First-principles data

tetragonal ordered AgGe0.5Sn0.5 in P4/mmm | DFT (PBEsol) | electronic density of states near the Fermi level (within about 0.2 eV): 0.352 states/eV per atom | G_Hill: 8.92 GPa | E_VRH: 25.87 GPa | second-order elastic constant C11: 100.7 GPa | second-order elastic constant C12: 80.19 GPa | second-order elastic constant C13: 76.62 GPa
rock-salt tin antimonide in Fm-3m | DFT (PBEsol) (remark: without LO-TO splitting) | highest Γ-point phonon frequency: 87 cm^-1
cubic Li2CuP in F-43m | r²SCAN+D4 | CBM effective mass: 0.59 m_e
orthorhombic stannic oxide (SnO2) in Fddd | HSE06+BSE | n(589 nm) with excitonic effects: 2.016 [expt.: SnO2 (P42/mnm): refractive index = 2.1]
CsNa2RhCl6 in R-3, at 8 GPa | DFT (PBEsol) | mean atomic volume: 21.4 Å3/atom
monoclinic Sc3Rb2CuO6 in C2/m | hybrid DFT (HSE06) | absorption edge at α = 10 μm⁻¹: 5.370 eV | reflectivity R(λ = 589 nm): 10.12 % | index of refraction n for 589 nm light: 1.933 | optical constant k at λ = 589 nm: 0.000 | index of refraction n for 193 nm light: 2.470 | optical constant k at λ = 193 nm: 0.701
rhombohedral In3Al4P4As3 in R3m, at 1 GPa | DFT (r2SCAN) | mean atomic volume: 23.4 Å3/atom
tetragonal AuIn3As2Te2 in P-4m2, under +2.25% shear between [110] and [001] | DFT (r2SCAN) | elastic strain energy: 1.340 meV atom⁻¹ | shear stress: 0.622 GPa
triclinic CaCrBr5Cl in P1 | r²SCANh | magnetization M: 0.25 Bohr magnetons per atom
orthorhombic PtNO2F6 in Cmmm, at 1 GPa | TM | electronic density of states near the Fermi level (within about 0.2 eV): 0.601 states/eV per atom | spin polarisation near the Fermi level: -83.91 % | largest local magnetic moment (spin contribution): 0.470 μB
monoclinic ZnY4Se7 in Cm | mBEEF | mh* (harmonic average over directions): 0.548 m_e
elemental silicon-III, +0.5% isotropic strain within the (111) plane | HSEsol | calculated electronic band gap: 0.00 eV [expt.: unstrained Si (Ia-3): band gap = 0.03 eV (far-infrared transmission)]
tetragonal YZrIr2Al in I-4m2 | vdW-DF-cx | electronic density of states near the Fermi level (within about 0.2 eV): 0.734 states/eV per atom
trigonal Ir2Ni in P-3m1, uniaxial strain ε = +1% along [11-20] | hybrid DFT (HSE06) | magnetization M: 0.33 Bohr magnetons per atom
rhombohedral Cu3TaS3Se in R3m | DFT (PBEsol) | bulk modulus B: 44 GPa
trigonal RbNaCu2Se2 in P-3m1 | hybrid DFT (HSE06) (remark: doubtful: it includes the strain energy of another functional's geometry) | E_form: -0.79 eV atom⁻¹
orthorhombic Sc3GeSe2 in Immm | DFT (PBEsol) | mean atomic volume: 19.9 Å3/atom
trigonal ordered NbS0.75Se1.25 in P3m1, uniaxial strain ε = -2.4% along [1-100] | r²SCAN+rVV10 | electronic density of states near the Fermi level (within about 0.4 eV): 0.693 states/eV per atom
triclinic As4S3O in P1, -1.5% isotropic strain within the (001) plane | rVV10 | mean atomic volume: 22.3 Å3/atom
tetragonal Ni2CuAl in P4/mmm | WC (remark: doubtful: it includes the strain energy of another functional's geometry) | E_form: -0.41 eV atom⁻¹ [expt.: Ni2CuAl (alloy, Pm-3m): formation enthalpy = -155.6 kJ/mol (high-temperature direct reaction calorimetry)]
trigonal Cu3Ir4Si2 in P-3m1 | MACE-MPA-0 (machine-learned potential) | bulk modulus B: 247 GPa
monoclinic Mn2CdHgS3Se in Pm | DFT (PBEsol) (remark: not the ground state) | bulk modulus B: 61 GPa
W4TeSe7 in Cm | r²SCAN+rVV10 | calculated electronic band gap: 1.08 eV
hexagonal BaPtS in P63/mmc | DFT (PBEsol) (remark: without LO-TO splitting) | highest Γ-point phonon frequency: 165 cm^-1
orthorhombic NbTi3C4 in Pmmm | DFT (PBEsol) (remark: without LO-TO splitting) | highest Γ-point phonon frequency: 708 cm^-1
rhombohedral ordered Mg0.75Cd0.25Ge2 in R-3m | DFT (r2SCAN) | mass per unit volume: 4.989 g cm⁻³ | mean nearest-neighbor separation: 2.642 angstrom | unit-cell edge length a: 7.853 angstrom | c lattice constant: 14.33 angstrom | average distance d_avg from Mg to the 8 nearest atoms: 2.909 angstrom | average distance d_avg from Cd to the 8 nearest atoms: 2.949 angstrom
Y3Au2Ga in P4/mmm | mBEEF | calculated electronic band gap: 0.00 eV
tetragonal LiCuGa2S4 in I-4 | DFT (r2SCAN) | E_form: -0.97 eV atom⁻¹
monoclinic Ti6C5 in C2/m | MACE-MPA-0 (machine-learned potential) | mean atomic volume: 11.2 Å3/atom
tetragonal CaPtN in P4/mmm | DFT (PBEsol) | lowest q = 0 optical phonon frequency ν_opt (minus sign if imaginary): 140.7 cm^-1 | ρab (phonon-limited, 300 K): 34.10 micro-ohm cm | phonon contribution to the c-axis resistivity at room temperature: 1.520 micro-ohm cm | 300 K electron mean free path: 28.72 nm
tetragonal ordered Sn0.25Ge0.75 in P-4m2, -0.5% isotropic strain within the (001) plane | hybrid DFT (HSE06) | calculated electronic band gap: 0.00 eV
hexagonal trinickel nitride, -1.2% isotropic strain within the (10-10) plane | DFT (r2SCAN) | calculated electronic band gap: 0.00 eV